When GeSiCSn [Pmm2] (at 16 GPa) is calculated with r²SCAN, the DOS within ~0.2 eV of EF is 0.213 states/eV per atom and the ⟨vF⟩ is 9.325 10⁵ m/s.
We ran PBE+D3(BJ)-ATM on rhombohedral sodium niobate [R3c] and found that its bulk modulus is 113 GPa. When NaNbO3 (Pbcm) is measured, the bulk modulus is 157.5 GPa (298 K).
When Al5GaAs6 [P3m1] is calculated with GGA-PBEsol, the formation enthalpy is -0.41 eV per atom.
We ran PET-MAD-S 1.6 (machine-learned potential) on wurtzite aluminum nitride [P63mc] (-1% uniaxial strain parallel to [0001]) and found that its V/N is 10.3 Å³/atom. In the lab, unstrained AlN (P63mc) shows a volume of 10.43 Å³/atom (diffraction).
We ran MACE-MPA-0 (machine-learned potential) on SrGeN2 [P4/nmm] and found that its formation enthalpy is -0.42 eV per atom.
We ran HSE on Ta2Y2SrO9 [I4/mmm] (under 4 GPa pressure) and found that its calculated E_gap is 3.56 eV.
We ran DFT-LDA on ZnNaHBr2 [Pmmm] (constrained to the NaZnHCl2 lattice) and found that its calculated minimum direct band gap is 2.126 eV.
When FeCoPd [P3m1] (-2% uniaxial strain along [0001]) is calculated with EAM (force field), the strain energy per atom is 3.509 meV atom⁻¹ and the longitudinal stress in uniaxial tension (+) or compression (−) is -4.410 GPa.
We ran r²SCAN+rVV10 on h-BN [P63/mmc] (-2.4% biaxial strain in the (0001) plane) and found that its V/N is 8.4 Å³/atom. Experiment gives unstrained BN (P63/mmc) a volume of 9.04 Å³/atom (diffraction).
When cubic perovskite CsCdF3 [Pm-3m] (+1% biaxial strain in the (001) plane) is calculated with revPBE, the calculated E_gap is 3.54 eV.
We ran GGA-PBE on Nb2TiCN2 [I4mm] (-1.6% uniaxial strain parallel to [001]) and found that its strain averaged over the two transverse directions is 0.261 %.
When filled skutterudite Os4CaSb12 [Im-3] is calculated with r²SCAN, the V/N is 24.2 Å³/atom.
When FeMn2CSn [P4/mmm] (under 2 GPa pressure) is calculated with GGA-PBEsol, the DOS within ~0.2 eV of EF is 0.919 states/eV per atom, the degree of spin polarisation around EF is -11.31 % and the largest single-site spin moment (m_max) is 1.222 Bohr magnetons.
When KSrVO4 [Pnma] is calculated with GGA-PBEsol (remark: doubtful), the conduction-band effective mass is 5.69 m_0.
We ran EAM (force field) on Al4NiCu3 [R3] and found that its V/N is 14.6 Å³/atom.
We ran LDA (VWN) on SnTiBa2O6 [P4/mmm] (remark: doubtful) and found that its conduction-band effective mass is 0.66 m_0.